Simulation summary

With revTPSS, we obtain for ordered Mg$_{0.5}$Cd$_{0.5}$S$_{0.5}$Te$_{0.5}$ (space group R3m) an average volume per atom of 28.9 Å³/atom.
Calculations on WMnFeAl intermetallic (space group F-43m) (+2% biaxial strain in the (001) plane, other dimensions held) with HSE (remark: without LO-TO splitting) yield a highest-frequency Γ mode without LO–TO splitting of 353 cm⁻¹.
Calculations on ordered Ti$_{3}$Al$_{0.5}$Ga$_{0.5}$C (space group Fm-3m) with DFT-LDA yield an average volume per atom of 13.7 Å³/atom.
Calculations on Ag$_{3}$InAl$_{2}$Se$_{6}$ (silver indium aluminum selenide) (space group I-4) with MACE-MPA-0 (machine-learned potential) yield a c$_{44}$ of 19.28 GPa, a ν$_{H}$ of 0.360, a longitudinal sound speed in the polycrystalline material of 3.631 km/s, a polycrystalline shear wave velocity of 1.698 km/s and a Θ$_{D}$ (elastic) of 190.7 K.
Calculations on MgZn5Se6 (space group P3m1) with optB86b-vdW+U yield a computed electronic band gap of 1.59 eV.
Calculations on CaO$_{2}$ (calcium peroxide) (space group Cmcm) with PBEsol+D3 yield a lowest ω$_{opt}$(Γ) (< 0 if imaginary) of -39.14 cm⁻¹.
With TM, we obtain for LaBiO4 (space group C2/c) a ΔE$_{f}$ of -2.12 eV atom⁻¹.
With GGA-PBEsol, we obtain for LiTaIrAl intermetallic (space group F-43m) (remark: without LO-TO splitting) a highest-frequency Γ mode without LO–TO splitting of 457 cm⁻¹.
Calculations on InSi$_{5}$ (indium silicide) (space group P4/mmm) with r²SCAN yield a ΔE$_{f}$ of 0.59 eV atom⁻¹.
Calculations on AuAlS2 (space group R-3m) with r²SCAN (remark: without LO-TO splitting) yield a highest-frequency Γ mode without LO–TO splitting of 469 cm⁻¹.
With r²SCAN+D3(BJ), we obtain for GaISe (space group C2/m) (remark: without LO-TO splitting) a highest-frequency Γ mode without LO–TO splitting of 284 cm⁻¹.
Calculations on Sc$_{3}$Pb intermetallic (space group P6$_{3}$/mmc) with HSE yield an average volume per atom of 23.6 Å³/atom.
With HSE, we obtain for AsCaO$_{6}$Sb (space group P312) (remark: doubtful: it includes the strain energy of another functional's geometry) a ΔE$_{f}$ of -1.85 eV atom⁻¹.
Calculations on Ag$_{2}$AsCuO$_{4}$ (space group I-4) with r²SCAN (remark: without LO-TO splitting) yield a highest-frequency Γ mode without LO–TO splitting of 733 cm⁻¹.
Calculations on BiNbO$_{4}$ (bismuth niobate) (space group I4$_{1}$/amd) with LAK yield a computed electronic band gap of 3.43 eV. In the lab, BiNbO4 (phase not stated) shows a band gap of 3.5 eV.
With LDA+SOC, we obtain for TaFe$_{2}$Ni intermetallic (space group P4/mmm) (at 2.5 GPa) a net spin moment of 0.62 μB/atom.
Calculations on Sc3SeS2 (space group Cmcm) with WC yield an electronic density of states near the Fermi level (within about 0.4 eV) of 0.660 states/eV per atom.
With LDA+U, we obtain for Pb2CrO4 (space group I4/mmm) an electronic density of states near the Fermi level (within about 0.2 eV) of 0.285 states/eV per atom, a DOS spin polarization near E$_{F}$ of 97.72 % and a highest spin moment of any atom of 2.222 μB.
Calculations on Li$_{3}$Lu$_{2}$Pt$_{3}$ScSn$_{3}$ (space group Imm2) (on the lattice of Li3Lu2ScPt3Ge3) with PET-OMAD-S (machine-learned potential) yield a lowest ω$_{opt}$(Γ) (< 0 if imaginary) of 59.64 cm⁻¹.
With SevenNet-l3i5 (machine-learned potential), we obtain for Ti$_{4}$MoAl$_{3}$ intermetallic (space group P4/mmm) a ΔE$_{f}$ of -0.36 eV atom⁻¹.
With PET-OMat-S (machine-learned potential), we obtain for Ti2W2C3 (space group I4/mmm) a c$_{44}$ of 109.0 GPa, a ν$_{H}$ of 0.256, a longitudinal sound speed in the polycrystalline material of 6.388 km/s, a polycrystalline shear wave velocity of 3.658 km/s and a Θ$_{D}$ (elastic) of 533.6 K.
With DFT-LDA, we obtain for PtNi (space group R-3m) a net spin moment of 0.46 μB/atom. In the lab, PtNi (disordered, Fm-3m) shows a saturation moment per atom of 0.25 μB (disordered, vibrating sample magnetometer).
With HSE, we obtain for D019 Ni$_{3}$Sn (+0.8% biaxial strain in the (10-10) plane) a lowest ω$_{opt}$(Γ) (< 0 if imaginary) of 100.3 cm⁻¹.
With optB88-vdW, we obtain for Ba$_{2}$O$_{6}$SbSc (space group Fm-3m) (+2.25% biaxial strain in the (001) plane, other dimensions held) a computed direct band gap of 2.435 eV. In the lab, unstrained Ba2O6SbSc (Fm-3m) shows a band gap of 4.2 eV (powder, diffuse reflectance).